Calculated properties

rucklidgeite (PbBi$_2$Te$_4$) / rev-vdW-DF2 / volume: 34.5 Å3/atom
tetragonal FeCo$_5$Si$_2$ (space group P4/mmm) / DFT-r2SCAN / volume: 10.7 Å3/atom
monoclinic BeSiO$_3$ (space group Cc), spin polarization neglected / DFT-r2SCAN / volume: 11.8 Å3/atom
rhombohedral Cs$_3$TlCl$_6$ (space group R$\bar{3}$c) / r²SCAN+rVV10 / volume: 37.5 Å3/atom
tetragonal KAuI$_4$ (space group I4/mcm) / r²SCAN+rVV10 / volume: 40.1 Å3/atom [expt.: KAuI4 (P21/c): volume = 38.89 Å³/atom (diffraction)]
orthorhombic CsYbI$_3$ (space group Pnma) / r²SCAN+rVV10 / volume: 44.1 Å3/atom
tetragonal ZnBe$_2$MoN$_4$ (space group I$\bar{4}$) / DFT-r2SCAN / volume: 9.8 Å3/atom
NaCoGe2O6 (space group C2/c) / r²SCAN+rVV10 / volume: 10.7 Å3/atom
monoclinic Li$_3$Cr$_2$VO$_6$ (space group C2/m) / r²SCAN+U / volume: 8.8 Å3/atom
orthorhombic AcNiSn (space group Pnma), spin polarization neglected / DFT-r2SCAN / volume: 24.3 Å3/atom
Nb2Mo2Fe3 (space group P6/mmm) / DFT-PBE / volume: 14.2 Å3/atom
Na2CdO2 (space group P212121) / DFT-r2SCAN / volume: 14.1 Å3/atom
rhombohedral Mg$_3$Ni$_4$O$_8$ (space group R$\bar{3}$m) / DFT-r2SCAN / volume: 9.5 Å3/atom
orthorhombic LiCu$_5$Si$_2$ (space group Amm2) / DFT-r2SCAN / volume: 11.7 Å3/atom
triclinic PHF$_2$ (space group P$\bar{1}$) / r²SCAN+D4 / volume: 13.7 Å3/atom
rhombohedral InBS$_3$ (space group R$\bar{3}$c) / DFT-r2SCAN / volume: 19.7 Å3/atom
rhombohedral CdPO$_3$F (space group R$\bar{3}$) / r²SCAN+rVV10 / volume: 13.4 Å3/atom
cubic GdPd$_4$Tl$_3$ (space group Im$\bar{3}$m) / DFT-PBE / volume: 20.2 Å3/atom
tetragonal Rb$_4$MnF$_6$ (space group I4/mmm) / r²SCAN+U / volume: 19.8 Å3/atom
trigonal CsMo$_3$O$_8$ (space group P$\bar{3}$m1) / DFT-HSE06 / volume: 20.1 Å3/atom
hexagonal SrPt$_3$Al$_2$ (space group P6/mmm) / DFT-r2SCAN / volume: 18.2 Å3/atom [expt.: volume = 18.02 Å³/atom (293 K, diffraction)]
orthorhombic Mn$_4$FeSb$_4$ (space group Imm2) / DFT-r2SCAN / volume: 19.8 Å3/atom
cubic CaY (space group Pm$\bar{3}$m) / DFT-PBE / volume: 35.8 Å3/atom
tetragonal K$_2$CuFeCl$_6$ (space group P4/m) / r²SCAN+U+rVV10 / volume: 22.7 Å3/atom
tetragonal KCuSeF (space group P4/nmm) / DFT-r2SCAN / volume: 21.6 Å3/atom
CaTiFe4P4 (space group Amm2) / r²SCAN+rVV10 / volume: 13.9 Å3/atom
NaCuF3 (space group Pnma) / DFT-r2SCAN / volume: 11.6 Å3/atom
K2Sr(O2)2 (space group P-6m2) / DFT-r2SCAN / volume: 18.6 Å3/atom
Bi2FeOs3O14 (space group C2/m) / DFT-r2SCAN / volume: 13.0 Å3/atom
cubic RhO$_2$H (space group P2$_1$3) / r²SCAN+D4 / volume: 7.7 Å3/atom
triclinic Na$_2$CuFeO$_4$ (space group P$\bar{1}$) / r²SCAN+U / volume: 10.7 Å3/atom
orthorhombic KWF$_7$ (space group Cmcm) / DFT-r2SCAN / volume: 22.3 Å3/atom